Ga3Al3N3As2P (P31m, #157) by PBEsol → cell volume per atom 16 A^3/atom
ordered Sn0.75Si0.25C (P-43m, #215), ordered, space group P-42m by MACE-MPA-0 (machine-learned potential) → cell volume per atom 15 A^3/atom
KSc2CuO4 (C2/m, #12), pressure: 8 GPa by PET-MAD-S 1.6 (machine-learned potential) → cell volume per atom 12 A^3/atom
wurtzite silver bromide by PBE → cell volume per atom 32 A^3/atom [measured: AgBr (Fm-3m): volume 24.04 Å³/atom (diffraction)]
GeSiO4 (P21) by rigid-ion Morse (force field) → cell volume per atom 18 A^3/atom
BiAlO3 (R3m, #160), -1.5% (0001) biaxial strain by r²SCAN → cell volume per atom 11 A^3/atom
wurtzite-derived zinc silicon nitride, -0.5% (001) biaxial strain by r²SCAN → cell volume per atom 10 A^3/atom
ZrTiS2Se2 (P-3m1, #164) by vdW-DF → cell volume per atom 25 A^3/atom
calomel (mercurous chloride) by rev-vdW-DF2 → cell volume per atom 28 A^3/atom [measured: volume 27.35 Å³/atom (diffraction)]
GeSSe (C2, #5), ordered, space group C2 by PET-MAD-S 1.6 (machine-learned potential) → cell volume per atom 26 A^3/atom
RbGa3 (I-4m2, #119), -2.4% (100) biaxial strain by PBE → cell volume per atom 26 A^3/atom
hexagonal Mg2Ni (P6222), -3% uniaxial strain along [0001] by LDA → cell volume per atom 16 A^3/atom [measured: unstrained Mg2Ni (P6222): volume 17.25 Å³/atom (diffraction)]
Co4GeSi3 (R3) by LDA → cell volume per atom 11 A^3/atom
B1 lead selenide by PBEsol → cell volume per atom 28 A^3/atom [measured: volume 28.71 Å³/atom (diffraction)]
ordered Ge0.5Si2.5N4 (Pm, #6), -3% (001) biaxial strain by GFN1-xTB (tight binding) → cell volume per atom 11 A^3/atom
tetracobalt nitride (Pm-3m, #221), spin-paired calculation by PBEsol → cell volume per atom 10 A^3/atom
NaCl-type tin telluride, pressure: 0.5 GPa by LDA → cell volume per atom 30 A^3/atom [measured: SnTe (Fm-3m) at ambient pressure: volume 31.55 Å³/atom (diffraction)]
MgCuW2O8 (P2, #3) by PET-OMat-S (machine-learned potential) → cell volume per atom 11 A^3/atom
ordered AlP0.5Sb0.5 (P4/mmm, #123) by PBEsol → cell volume per atom 20 A^3/atom
YScGaN3 (Imm2, #44), +1.5% (001) biaxial strain by MACE-MPA-0+D3(BJ) (machine-learned potential) → cell volume per atom 12 A^3/atom
MoZrS4 (Cmmm, #65), pressure: 1 GPa by r²SCAN → cell volume per atom 21 A^3/atom
Ta3W3N4 (P4mm), +1% uniaxial strain along [110] by MACE-MPA-0 (machine-learned potential) → cell volume per atom 12 A^3/atom
ordered Ge0.875Sn0.125 (P3m1, #156), -1.5% (0001) biaxial strain by SevenNet-l3i5 (machine-learned potential) → cell volume per atom 25 A^3/atom
coesite (SiO2) (C2/c) by rigid-ion Morse (force field) → cell volume per atom 12 A^3/atom [measured: volume 11.45 Å³/atom (diffraction)]
Cu5In (P-6m2, #187) by MACE-MPA-0 (machine-learned potential) → cell volume per atom 14 A^3/atom
cubic calcium fluoride by PET-OMAD-S (machine-learned potential) → cell volume per atom 13 A^3/atom [measured: volume 13.59 Å³/atom (298 K, diffraction)]
Ag6GaSb (Pmm2, #25), -1.5% strain applied along the [100] axis by PBEsol → cell volume per atom 17 A^3/atom
CuSnO2 (Pm, #6) by PBE+D3(BJ) → cell volume per atom 13 A^3/atom
Ru2CoNiAl4 (R-3m, #166) by LDA → cell volume per atom 12 A^3/atom
WIrO4 (Cmmm, #65) by PET-OMat-S (machine-learned potential) (remark: doubtful: it relaxed to a cell whose proportions differ from the given one's by over 8%) → cell volume per atom 12 A^3/atom
Mg2LaTaO6 (C2/m, #12) by PBEsol → cell volume per atom 13 A^3/atom
NiRu (R-3m, #166), +3.6% (0001) biaxial strain by PBEsol → cell volume per atom 13 A^3/atom